DFT results

Task: estimate the PBE result for the (10-10) surface of wurtzite InAs (space group P63mc) (11.3 Å film).
Answer: theoretical lowest direct bandgap 0.526 eV
In experiments on InAs (wurtzite, P63mc), the band gap is 0.48 eV (nanostructure, 10 K, polarized photocurrent spectroscopy).

Task: estimate the PBE result for a wurtzite AlP(10-10) slab (slab thickness = 6.7 Å).
Answer: valence band maximum below the vacuum level 5.8 eV

Task: estimate the PBEsol result for a substitutional indium impurity at the silicon site (InSi) in orthorhombic Mo5B2Si (space group Fmmm, No. 69) (1 of 4 replaced).
Answer: unit cell dimension a 8.559 Å, lattice parameter b 8.557 Å, lattice parameter c 11.09 Å, avg. dopant–NN distance (10 neighbors) 2.699 Å and relative change in mean atomic volume 2.230 %

Q: What does PBE give for trigonal Al5InN3P3 (space group P31m, No. 157)?
A: The formation energy from the elements is -0.5 eV atom⁻¹.

Q: What does AM05 give for an alpha-MoSi2(1 1 0) slab (slab thickness = 9.1 Å) (remark: doubtful: it includes the strain energy of another functional's geometry)?
A: The surface energy per unit area is 2.4 J/m^2.

Q: What does PBE give for a substitutional oxygen impurity at the carbon site (OC) (next to 4 Hf and 2 Ta) in tetragonal HfTa2C3 (space group I4/mmm, No. 139) (1 of 15 replaced) (remark: doubtful: it includes the strain energy of another functional's geometry)?
A: The substitution energy E_sub is -3.2 eV.

Task: estimate the r2SCAN result for the (010) surface of Rb4PdPtC4 (space group C2/m) (8.0 Å film).
Answer: valence band maximum below the vacuum level 2.5 eV

Q: What does PBEsol give for a substitutional boron impurity at the germanium site (BGe) in triclinic ScGaGeSiO7 (space group P1, No. 1) (1 of 4 replaced)?
A: The net spin magnetisation per cell is 1 Bohr magnetons and the highest spin magnetic moment among all atomic sites is 0.333 Bohr magnetons.

Q: What does GLLB-SC give for rhombohedral InGaS3 (space group R3c, No. 161)?
A: The theoretical energy band gap is 1.2 eV.
Experiment gives InGaS3 (P61) a band gap of 2.73 eV (imaging spectroscopic ellipsometry).

Q: What does revTPSS give for a neutral indium-site vacancy (VIn) in rhombohedral ScInO3 (space group R-3, No. 148) (calculated in a cell of 40 atoms)?
A: The net spin magnetisation per cell is 3 Bohr magnetons and the highest spin magnetic moment among all atomic sites is 0.540 Bohr magnetons.

Task: estimate the WC result for a neutral copper-site vacancy (VCu) in orthorhombic Ti2CuAl (space group Pmmm, No. 47) (calculated in a cell of 32 atoms).
Answer: electronic density of states near the Fermi level (within about 0.4 eV) 0.981 states/eV per atom

Q: What does optB88-vdW give for a trigonal ordered Sc0.5In0.5N(11-20) slab (space group P3m1, No. 156) (slab thickness = 3.5 Å)?
A: The electron affinity (EA) is 3.3 eV.

Q: What does PBEsol give for a cubic Fe(0 0 1) slab (space group Fm-3m, No. 225) (slab thickness = 11.9 Å) (remark: doubtful)?
A: The electronic density of states near the Fermi level (within about 0.2 eV) is 1.948 states/eV per atom.

Task: estimate the PBE0@PBE result for a rutile MgF2(0 0 1) slab (space group P42/mnm, No. 136) (slab thickness = 7.7 Å).
Answer: theoretical lowest direct bandgap 8.875 eV
In experiments on bulk MgF2 (P42/mnm), the optical gap is 11.8 eV (single crystal).

Task: estimate the PBE result for an orthorhombic W2Mo(0 1 0) slab (space group Fmmm, No. 69) (slab thickness = 8.9 Å).
Answer: electronic density of states near the Fermi level (within about 0.2 eV) 0.839 states/eV per atom

Q: What does LDA give for a (110) surface slab of AlAs (roughly 14 angstroms thick)?
A: The valence band maximum below the vacuum level is 5.4 eV.

Q: What does LDA give for an orthorhombic Hf2TiCN2(0 1 0) slab (space group Imm2, No. 44) (slab thickness = 9.0 Å) (remark: doubtful: it includes the strain energy of another functional's geometry)?
A: The surface energy per unit area is 2.0 J/m^2.

Task: estimate the PBEsol result for a tetragonal Li2GaPTe(1 1 0) slab (space group P4/mmm, No. 123) (slab thickness = 7.7 Å) (remark: doubtful: it includes the strain energy of another functional's geometry).
Answer: surface energy per unit area 0.4 J/m^2

Q: What does PET-OMAD-S (machine-learned potential) give for SnSi2CGe2 (space group Imm2)?
A: The lowest q = 0 optical phonon frequency ν_opt (minus sign if imaginary) is 63.08 cm-1.

Q: What does r2SCAN give for the (1 1 0) surface of stishovite (SiO2) (slab thickness = 11.9 Å)?
A: The theoretical energy band gap is 4.8 eV.
In the lab, bulk SiO2 (P42/mnm) shows an optical gap of 8.75 eV (single crystal, 290 K, optical absorption threshold).

Q: What does PET-MAD-S 1.6 (machine-learned potential) give for In5P2As3 (space group R3m)?
A: The Hill shear modulus is 26.01 GPa, the Young's modulus (Voigt–Reuss–Hill average) is 68.08 GPa, the stiffness matrix element C11 is 100.1 GPa, the stiffness matrix element C12 is 41.74 GPa, the stiffness matrix element C13 is 35.52 GPa and the stiffness matrix element C33 is 108.0 GPa.

Task: estimate the PET-OMat-S (machine-learned potential) result for the (001) surface of Ge (space group P43212) (9.0 Å film, hydrogen-capped).
Answer: surface energy γ relative to the bulk crystal and gas-phase H2 0.368 J/m^2

Q: What does PBE give for monoclinic YSc4N5 (space group C2/m, No. 12)?
A: The bulk modulus B is 186 GPa.

Q: What does PBE give for a substitutional bismuth impurity at the tellurium site (BiTe) (site 2 of 3) in a sheet of ordered Sb2Se1.5Te1.5 (8.33% Bi substitution) (remark: doubtful)?
A: The work function is 4.9 eV.

Task: estimate the MACE-MPA-0 (machine-learned potential) result for a trigonal Pt2Ga3(0001) slab (space group P-3m1, No. 164) (slab thickness = 10.4 Å).
Answer: surface energy per unit area 0.9 J/m^2

Q: What does PBE give for monoclinic TiIrSi2 (space group P21/m, No. 11)?
A: The electronic density of states near the Fermi level (within about 0.2 eV) is 0.527 states/eV per atom.

Task: estimate the GFN1-xTB (tight binding) result for trigonal InGaAl4P6 (space group P3m1, No. 156).
Answer: stiffness matrix element C44 29.67 GPa and maximum zone-centre vibrational frequency of the computational cell 407.0 cm-1

Q: What does PBE give for trigonal NaCaLaI6 (space group P312, No. 149)?
A: The theoretical lowest direct bandgap is 2.840 eV.

Task: estimate the PBE+D3(BJ) result for a sheet of Sn3Se4S2 (space group P-1) (1 layer) (remark: doubtful).
Answer: CBM effective mass 0.34 m0

Task: estimate the PET-OMat-S (machine-learned potential) result for a trigonal ordered RuNiSi0.5Ge0.5(11-20) slab (space group P3m1, No. 156) (slab thickness = 8.2 Å).
Answer: surface energy per unit area 1.6 J/m^2

Q: What does PET-OMAD-S (machine-learned potential) give for monoclinic Sb2PS2 (space group C2/m, No. 12)?
A: The mean atomic volume is 22 Å^3/atom.

Task: estimate the PET-OMat-S (machine-learned potential) result for FeCo2Pd2 (space group C2/m).
Answer: mean atomic volume 13 Å^3/atom